Q: What does r2SCAN give for La4CO3 (Cmmm)?
A: The average volume per atom is 18.1 Å3/atom.

Q: What does r2SCAN give for tetragonal YSc2Au2 (P4/mbm)?
A: The average volume per atom is 22.2 Å3/atom.

Q: What does r2SCAN+rVV10 give for Ag2CuSnTe4 (I-42m)?
A: The average volume per atom is 30.3 Å3/atom.

Task: estimate the r2SCAN+rVV10 result for Rb8IBr4Cl3 (R-3m).
Answer: average volume per atom 39.4 Å3/atom

Q: What does r2SCAN give for tetragonal Mn2NiGa (I-4m2)?
A: The average volume per atom is 12.8 Å3/atom.

Q: What does r2SCAN give for Zr2(PO4)3 (Pbcn)?
A: The average volume per atom is 15.1 Å3/atom.

Task: estimate the r2SCAN result for NiAs-type MoN (P63/mmc).
Answer: average volume per atom 10.0 Å3/atom
Experiment gives MoN (P63mc) a volume of 10.01 Å³/atom (diffraction).

Task: estimate the r2SCAN result for orthorhombic Pt5Au3 (Pmmm).
Answer: average volume per atom 16.1 Å3/atom

Q: What does r2SCAN+rVV10 give for orthorhombic Cs2KNaS2 (Ibam)?
A: The average volume per atom is 32.3 Å3/atom.

Task: estimate the r2SCAN+rVV10 result for monoclinic IOCl (P21/c).
Answer: average volume per atom 24.1 Å3/atom

Task: estimate the r2SCAN+U+rVV10 result for monoclinic RbFe2Cl8 (C2/m).
Answer: average volume per atom 28.9 Å3/atom

Task: estimate the r2SCAN+U result for cubic Cr3B7O13F (F-43c).
Answer: average volume per atom 9.2 Å3/atom